When chalcopyrite CuInS2 [I-42d] (+1% biaxial strain in the (001) plane) is calculated with SOGGA (remark: without LO-TO splitting), the highest phonon wavenumber at q = 0 (without LO–TO splitting) is 319 cm-1. Measurements on unstrained CuInS2 (I-42d) find a highest zone-centre phonon of 328 cm⁻¹ (infrared spectroscopy).

We ran TM on beta-Nb2N and found that its volume per atom is 13 Å^3/atom.

When Sc4PdAu3Ag4 [Imm2, no. 44] is calculated with LAK (remark: doubtful: it includes the strain energy of another functional's geometry), the ΔHf is -0.5 eV/atom.

We ran PET-OMAD-S (machine-learned potential) on Cs2MgI2Cl2 [I4/mmm, no. 139] and found that its second-order elastic constant C44 is 1.17 GPa, its maximum zone-centre phonon frequency ω_max of the modelled cell is 218.1 cm-1, its mixing energy relative to Cs2MgCl4 and Cs2MgI4 in the I4/mmm structure is -14.11 meV per atom, its Poisson's ratio (Hill) is 0.343, its polycrystalline longitudinal elastic wave velocity vl is 2.356 km s⁻¹ and its transverse sound velocity vt of the polycrystalline aggregate is 1.150 km s⁻¹.

When Mg4SSeTe2 [P3m1] is calculated with DFT (PBEsol), the lowest optical phonon frequency at Γ (imaginary shown as negative) is 28.66 cm-1.

When Sr3CaO4 [Pm-3m, no. 221] (ε_[001] = -1%, uniaxial) is calculated with rigid-ion Morse (force field), the strain-induced change in total energy is 0.937 meV per atom and the tension-positive uniaxial stress is -1.892 GPa.

We ran AM05 on Cs2PdF3Cl [Amm2, no. 38] and found that its ΔHf is -2.1 eV/atom.

When TiAg2Zn [I4/mmm, no. 139] is calculated with DFT (PBEsol), the intrinsic resistivity at 300 K is 26 μΩ cm.